Calculated properties

Formula	Space group	System	Functional	Remark	Result	experiment
ScIn5S4	P3m1	-	r²SCAN+rVV10	-	calculated density 4.96 g/cc; formation energy ΔE_cp relative to the most competing phases 113 meV per atom; cohesive energy 3.77 eV per atom; DOS at the Fermi level 0.25 per eV per atom	-
scheelite-type yttrium orthoarsenate	I4_1/a, tetragonal	-	r2SCAN	-	net spin moment 0.00 μ_B/atom	-
CaCu5-type LaCo5	P6/mmm	-	r2SCAN	-	formation energy from the elements 0.04 eV per atom	-
BaCdPF	R-3m, rhombohedral	(10-14)-oriented surface	r2SCAN	-	surface energy σ 0.40 J m-2	-
FeAl2Ge	Cmc21	-	r2SCAN	-	max. atomic moment 1.34 μB; saturation magnetisation μ_0M_s 0.00 T; magnitude of the spin polarization at the Fermi level 0.00 %; energy by which FM order is favored over the best competing order -41.6 meV per magnetic atom	-
Zr3TaMo2B2N4	Amm2, orthorhombic	-	r2SCAN	-	net spin moment 0.00 μ_B/atom	-
α-PbO2-type magnesium difluoride	-	-	r2SCAN	-	calculated density 3.22 g/cc; formation energy ΔE_cp relative to the most competing phases 7 meV per atom; cohesive energy 4.98 eV per atom	MgF2 (P42/mnm): density 3.14 g/cm³ (293 K), cohesive energy 4.91 eV per atom (heats of formation)
LuRu2Sn	Fm-3m	(210) surface	r2SCAN	-	surface energy σ 1.82 J m-2	-
B2O3	Cc	-	r²SCAN+rVV10	-	V/N 14.4 Å^3/atom	B2O3 (P3121): volume 9.05 Å³/atom (diffraction)
LiVMo2N4	Pnnm	-	r2SCAN	-	calculated density 6.81 g/cc; formation energy ΔE_cp relative to the most competing phases -17 meV per atom; cohesive energy 5.53 eV per atom	-
diantimony pentoxide	C2/c, monoclinic	-	r²SCAN+rVV10	-	calculated density 6.73 g/cc; formation energy ΔE_cp relative to the most competing phases -137 meV per atom; cohesive energy 4.33 eV per atom	density 6.7 g/cm³, cohesive energy 4.2 eV per atom
monoclinic cupric fluoride	-	-	r2SCAN	-	max. atomic moment 0.74 μB; saturation magnetisation μ_0M_s 0.00 T; energy by which FM order is favored over the best competing order -26.9 meV per magnetic atom	ordered moment 0.75 μB (monoclinic distorted rutile, for Cu, neutron powder diffraction)
Ti3NbFe6Sb4	Cmm2	double counting: fixed, bands: r2scan, kelvin: 600	r²SCAN+DMFT at 600 K with a fixed double counting	-	magnetic-ion contribution to the states at the poorer edge of the DMFT gap (0 if there is no gap or a wide band sets it) 0.00 %	-
Ba3GaTiN4	P1, triclinic	-	r2SCAN	-	V/N 19.4 Å^3/atom	-
Mg4Co5Ru3	P-6m2, hexagonal	-	r2SCAN	-	modulus of rigidity (G) 44 GPa; tensile modulus 120 GPa	-
La3ZrN4	C2/c, monoclinic	-	r2SCAN	-	formation energy from the elements -1.62 eV per atom	-
In2Ge2Te5	R-3m, rhombohedral	-	r²SCAN+rVV10	-	V/N 32.0 Å^3/atom	-
TaNb4Fe4P4	I4/m	double counting: fixed, bands: pbesol, kelvin: 600	PBEsol+DMFT at 600 K with a fixed double counting	-	magnetic-ion contribution to the states at the poorer edge of the DMFT gap (0 if there is no gap or a wide band sets it) 0.00 %	-
Cr5AlC4	P6_3/mmc, hexagonal	-	PBEsol	-	V/N 9.4 Å^3/atom	-
TlCoO2	Cmc21	-	r2SCAN	-	max. atomic moment 2.58 μB; saturation magnetisation μ_0M_s 0.00 T; energy by which FM order is favored over the best competing order -201 meV per magnetic atom	-
GeRuSiO6	P2_1, monoclinic	-	r2SCAN	-	net spin moment 0.01 μ_B/atom	-
aluminium oxybromide	Pca2_1, orthorhombic	-	rev-vdW-DF2	-	formation energy from the elements -2.26 eV per atom	-
Al2CrO5	Cmcm, orthorhombic	-	HSE06	-	Young's modulus calculated with HSE06 296 GPa; shear modulus calculated with the HSE06 hybrid functional 116 GPa; K_HSE06 217 GPa; E_max 356 GPa	-
CuMgMnPtSe4	P-3m1, trigonal	-	r²SCAN+rVV10	-	V/N 19.2 Å^3/atom	-
Co3Se4	C2/m	-	PBEsol	-	modulus of rigidity (G) 52 GPa; tensile modulus 135 GPa	-
AgCuPdO2	P-1, triclinic	-	r2SCAN	-	max. atomic moment 0.58 μB; saturation magnetisation μ_0M_s 0.00 T; magnitude of the spin polarization at the Fermi level 0.00 %; energy by which FM order is favored over the best competing order -41 meV per magnetic atom	-
B4CN4	Cm	-	r²SCAN+rVV10	-	B_0 146 GPa	-
BeGa2S4	I-4, tetragonal	-	r²SCANh	-	V/N 19.1 Å^3/atom	-
WFeSi2	P2_1, monoclinic	-	r2SCAN	-	V/N 13.1 Å^3/atom	-
Be2SnF8	Pbam, orthorhombic	reaction: cathode_Li	the RPA on a reaction (on r²SCAN's orbitals, with some energies from r²SCAN)	from its rivals and with the correction of another form of a product	average discharge voltage to a 1.5 V cutoff vs. Li metal (RPA) 3.23 V	-
Ag3Sn6As	P2_1/m, monoclinic	-	r2SCAN	-	V/N 28.4 Å^3/atom	-
ScTi2Mn	Pmmn, orthorhombic	-	r2SCAN	-	net spin moment 0.05 μ_B/atom	-